| Crystal | Space group | Case | Functional | Remark | Result | experiment |
|---|---|---|---|---|---|---|
| NaGa3SnP4(01-13) surface | P3m1 | - | r²SCAN+rVV10 | may be polar | surface energy σ 1.03 J/m² | - |
| FeHf4S8 | F-43m | wavelength: 555, thickness: 200 | r²SCAN+rVV10, for the best-conducting or the mean polarisation | above a zero of ε1 at 1.23 eV that is too damped to count | ħω_p of the lowest plasmon (most conductive polarisation or polarisation average) 20.16 eV | - |
| PdGe2O6 | P42/mnm | temperature: 300, grain: 20 | r2SCAN meta-GGA | - | r2SCAN Boltzmann-transport lattice thermal conductivity κl along the best-conducting direction at 300 K 51.73 W/m·K; lattice contribution to the thermal conductivity at 300 K (directional average, single isotope per element, r2SCAN + BTE) 41.82 W/m·K; proportion of heat-carrying phonon scattering due to four-phonon interactions in an r2SCAN BTE calculation at 300 K 4.6 %; mean free path above which phonons carry half of the heat at 300 K (Boltzmann transport, r²SCAN) 78.8 nm; aa component of the lattice thermal conductivity tensor at 300 K (BTE with r2SCAN force constants) 33.03 W/m·K; lattice thermal conductivity along the b axis at 300 K (BTE, r2SCAN) 33.03 W/m·K | - |
| LaGaGeO5 | Pbam | - | r2SCAN meta-GGA | - | ρ 6.28 g cm⁻³; decomposition energy ΔEd (compound minus competing phases) 21 meV per atom; atomization energy per atom 5.67 eV atom⁻¹ | - |
| AgSr4Dy4Cu2AuTe6Se6 | Pm | temperature: 300 | Boltzmann equation in PET-OMat, on a structure that the potential relaxed and DFT didn't | - | MLIP-BTE fraction of phonon thermal conductivity arising from intermode tunneling at 300 K 42.00 %; 4-phonon scattering normalised by total scattering for heat-transporting modes at 300 K (phonon Boltzmann equation, MLFF) 14.0 %; phonon MFP at 50% of cumulative κL at 300 K from the Boltzmann transport equation with an MLIP 3.0 nm; a-axis lattice thermal conductivity at 300 K (BTE, machine-learned potential) 0.39 W/m·K; phononic thermal conductivity κph parallel to the crystallographic b axis at 300 K from the BTE with a machine learning potential (MLP) 0.70 W/m·K; MLIP-based BTE lattice thermal conductivity along c at 300 K 0.28 W/m·K | - |
| GaVO4 | Cc | - | r2SCAN meta-GGA | - | calculated E_gap 3.83 eV | - |
| GeSiB39As39 | Pmm2 | - | HSE06 hybrid DFT | - | ρ 5.20 g cm⁻³; decomposition energy ΔEd (compound minus competing phases) 39 meV per atom | - |
| NH4AlGeO4 | I-4 | - | r2SCAN meta-GGA | - | atomic volume 10.5 Å³/atom | - |
| Zr8Tc | R-3 | spin-orbit: if heavy | isotropic Eliashberg theory in r²SCAN | - | isotropic Eliashberg Tc 11.0 K | - |
| Ho2Te3 | Fddd | - | r²SCAN+rVV10 with independent particles and HSE06's gap, where absorption reaches 1 per μm | 0.95 eV above the gap | photon energy at α = 1 × 10⁴ cm⁻¹ 2.02 eV | - |
| ZnRh2Se4 | Fd-3m | temperature: 600, bands: hse06, carriers: electrons, doping: 19 | strained cells' stresses (r²SCAN+rVV10) | - | AMSET input longitudinal modulus 151 GPa | - |
| Ta4ZnGaC(211) surface | F-43m | - | r2SCAN meta-GGA | - | surface energy σ 2.57 J/m² | - |
| Sr9Y2O12 | P-3m1 | - | r2SCAN meta-GGA | - | r2SCAN high-frequency relative permittivity 3.63 | - |
| Li2Sn2S3 | C2/m | - | r²SCAN+rVV10 | - | shear modulus μ 21 GPa; elastic modulus 51 GPa | - |
| Sc4AsSe4 | I4/m | - | r²SCAN, with independent particles | - | imaginary part of the film's refractive index at 365 nm 1.29; film RI at 365 nm 2.73 | - |
| CaRuIr(101) surface | Imma | - | r2SCAN meta-GGA | - | work function Φ 2.69 eV | - |
| cubic BaFeO3 | - | - | r2SCAN meta-GGA | - | atomic volume 12.2 Å³/atom | BaFeO3 (R3m): volume 13.08 Å³/atom (293 K, diffraction) |
| ruthenium monoboride(001) surface | I41md | - | r2SCAN meta-GGA | - | surface energy σ 2.32 J/m² | - |
| NaCuO | I4/mmm | temperature: 300 | HSE06 hybrid DFT | - | κL along c at 300 K (HSE06, phonon BTE) 4.45 W/m·K | - |
| BiScTe3(100) surface | C2/c | - | r²SCAN+D4 | - | surface energy σ 0.34 J/m² | - |
| CaCo2Sb2O8 | Cmce | double counting: following, bands: pbesol, kelvin: 600, wavelength: 633 | PBEsol+DMFT at 600 K with no U on the anions | - | PM-state gap in the DMFT optical-response calculation 0.6 eV; reflectivity at 633 nm (DMFT) 17 %; α_DMFT(λ = 633 nm) 3.3 per μm; photon energy at which an insulator's DMFT absorption coefficient reaches 5 μm⁻¹ 2.2 eV; share of incident solar energy absorbed by a 200 nm thin film in DMFT 41 % | - |
| BiSbSe3 | Pnma | - | HSE06+D3 | - | formation enthalpy -0.35 eV atom⁻¹ | - |
| karrooite (MgTi2O5) | Cmcm | - | r2SCAN meta-GGA | - | static εr 23.2 | static permittivity 16 (pseudobrookite type, ceramic, 293 K, at 1 MHz) |
| BiSiSe2 | R-3m | - | r²SCAN+rVV10 | - | ρ 6.73 g cm⁻³; decomposition energy ΔEd (compound minus competing phases) 252 meV per atom; atomization energy per atom 3.34 eV atom⁻¹; density of states at the Fermi level 0.32 per eV per atom | - |